{"compound": "Sc2PtAuSb2", "space_group": "P-4m2", "method": "DFT (r2SCAN)", "density [g/cm³]": 9.01, "energy above competing phases [meV/atom]": 107, "cohesive energy [eV/atom]": 4.66, "states at Fermi level [per eV per atom]": 0.60}
{"compound": "NaMgAlF6", "space_group": "Imma", "method": "DFT (r2SCAN)", "electronic permittivity": 1.72, "lowest optical vibration [cm⁻¹]": 59, "highest vibration at Γ, with the longitudinal shift [cm⁻¹]": 726, "frequency of Na in step with its own copies [cm⁻¹]": 149}
{"compound": "TlBiO2", "space_group": "Pm", "method": "hybrid DFT (HSE06)", "energy of formation [eV/atom]": -0.9}
{"compound": "Li2CuZn3", "space_group": "P-3m1", "method": "PBEsol, at 300 K with vibrations", "volume at 300 K with vibrations by PBEsol [Å³ per atom]": 13.16}
{"compound": "ThHg3", "space_group": "P63/mmc", "method": "DFT (r2SCAN)", "volume [Å³/atom]": 25, "observed": "volume 23.94 Å³/atom (diffraction)"}
{"compound": "Zr2B2C", "space_group": "R-3m", "method": "DFT-PBE", "density [g/cm³]": 6.29, "energy above competing phases [meV/atom]": 29, "cohesive energy [eV/atom]": 7.48, "states at Fermi level [per eV per atom]": 0.10}
{"compound": "La2Bi3Te3I9", "space_group": "Cm", "method": "DFT (r2SCAN)", "density [g/cm³]": 5.39, "energy above competing phases [meV/atom]": 21, "cohesive energy [eV/atom]": 2.97}
{"compound": "LuGaH", "space_group": "Cmcm", "method": "r2SCAN+rVV10", "width of the hyperbolic range of photon energy [eV]": 0.00, "chroma C*": 11, "lightness L*": 74, "redness a*": 4, "yellowness b*": 11, "least plasma energy over polarisations [eV]": 3.92}
{"compound": "Ac2SnCl2", "space_group": "P-3m1", "method": "r2SCAN+rVV10", "volume [Å³/atom]": 34}
{"compound": "Cd2SnAs2", "space_group": "P-3m1", "method": "DFT (r2SCAN)", "density [g/cm³]": 6.68, "energy above competing phases [meV/atom]": 87, "cohesive energy [eV/atom]": 2.31, "states at Fermi level [per eV per atom]": 0.04}
{"compound": "NaCuS4", "space_group": "P2/m", "method": "DFT (r2SCAN)", "density [g/cm³]": 3.16, "energy above competing phases [meV/atom]": 88, "cohesive energy [eV/atom]": 3.16, "states at Fermi level [per eV per atom]": 0.45}
{"compound": "ZnAl2S4 (zinc thioaluminate)", "space_group": "I-42m", "method": "DFT-PBEsol", "rise of pressure for each kelvin at fixed volume and 300 K by PBEsol [MPa/K]": 0.99}
{"compound": "AsTeI", "space_group": "Pmn2_1", "method": "r2SCAN+rVV10", "energy of formation [eV/atom]": -0.1}
{"compound": "LiNbO3-type gallium ferrite", "system": "transition: Néel", "method": "r2SCAN+U fit to orders, Monte Carlo", "Néel temperature by the fit to orders [K]": 424}
{"compound": "ordered MgHf0.75Ti0.25Rh2", "space_group": "Pm-3m", "method": "DFT-PBEsol", "energy of formation [eV/atom]": -0.8}
{"compound": "ordered Ba0.9375Sr0.0625TiO3", "space_group": "R3m", "method": "hybrid DFT (HSE06)", "calculated band gap [eV]": 3.5}
{"compound": "Li6SrIr", "space_group": "R-3m", "method": "DFT (r2SCAN)", "energy of formation [eV/atom]": 0.0}
{"compound": "Te3O5F2", "space_group": "P2_1", "method": "r2SCAN+rVV10", "energy of formation [eV/atom]": -1.4}
{"compound": "La2YTh", "space_group": "P4/mmm", "method": "linear response in PBEsol", "electron-phonon coupling λ": 1.22}
{"compound": "ordered LiCd0.5Zn0.5F3", "space_group": "R3", "method": "DFT (r2SCAN)", "volume [Å³/atom]": 11}
{"compound": "Na2S2 (sodium disulfide)", "space_group": "P2_1/c", "system": "temperature: 300", "method": "DFT (r2SCAN)", "lattice thermal conductivity in its best direction at 300 K by the Boltzmann equation in r2SCAN [W/(m K)]": 1.90, "lattice thermal conductivity in its worst direction at 300 K by the Boltzmann equation in r2SCAN [W/(m K)]": 1.27, "ratio of the best direction's lattice thermal conductivity to the worst's at 300 K by the Boltzmann equation in r2SCAN": 1.49, "mean lattice thermal conductivity with one isotope of each element at 300 K by the Boltzmann equation in r2SCAN [W/(m K)]": 1.59, "mean width of the phonons, as a share of their frequency, at 300 K by the Boltzmann equation in r2SCAN [%]": 5.9, "free path beyond which half of the heat is carried at 300 K by the Boltzmann equation in r2SCAN [nm]": 10.6}
{"compound": "delafossite copper gallium oxide", "space_group": "R-3m", "method": "DFT (r2SCAN)", "density-of-states mass of the electrons [mₑ]": 0.50, "electron mass in the lightest direction [mₑ]": 0.409, "electron mass in the heaviest direction [mₑ]": 0.564, "electrons' distance to the next band at their edge [eV]": 4.18, "density-of-states mass of the holes [mₑ]": 14.44, "hole mass in the lightest direction [mₑ]": 1.65}
{"compound": "U3Ir", "space_group": "C2", "method": "DFT (r2SCAN)", "remark": "the magnetic order is undecided", "net moment [μB/atom]": 0.0}
{"compound": "InZrS2", "space_group": "P-6m2", "method": "DFT (r2SCAN)", "density [g/cm³]": 4.69, "cohesive energy [eV/atom]": 4.76, "states at Fermi level [per eV per atom]": 0.327}